| Formula | Symmetry | Case | Theory | Volume [Å³ per atom] | measured |
|---|---|---|---|---|---|
| tetragonal CoNiP | #129 | -3% (100) biaxial strain | MACE-MPA-0 (machine-learned potential) | 10.6 | - |
| monoclinic Cs$_{2}$H$_{2}$Te | #15 | - | r²SCAN | 35.7 | - |
| monoclinic C$_{29}$H$_{23}$OP | #9 | P = 1 GPa | PET-OMAD-S+D3(BJ) (machine-learned potential) | 9.0 | C29H23OP (Cc) at ambient pressure: volume = 10.57 Å³/atom (273 K, diffraction) |
| rhombohedral Cd$_{3}$Pb$_{2}$Se$_{4}$Te | #160 | - | PET-OMAD-S+D3(BJ) (machine-learned potential) | 32.1 | - |
| hexagonal TaP | #189 | - | rev-vdW-DF2 | 17.9 | - |
| hexagonal TiMo$_{2}$TaTe$_{8}$ | #187 | - | r2SCAN+rVV10 | 26.8 | - |
| rhombohedral HfSn$_{5}$N$_{8}$ | #166 | - | AM05 | 13.2 | - |
| monoclinic CrTi$_{2}$HfC$_{2}$N$_{2}$ | #8 | Cm-type order, 42% pairs of dissimilar atoms | r²SCAN | 10.2 | - |
| TiW2S8 | P-3m1 | - | rev-vdW-DF2 | 23.7 | - |
| MgZr4N5 | Immm | +1.5% biaxial strain in the (001) plane | GGA-PBEsol | 11.8 | - |
| BaLiBi | P63/mmc | - | HSE | 33.3 | - |
| WRu3NiSi5 | P4mm | - | r²SCAN | 12.4 | - |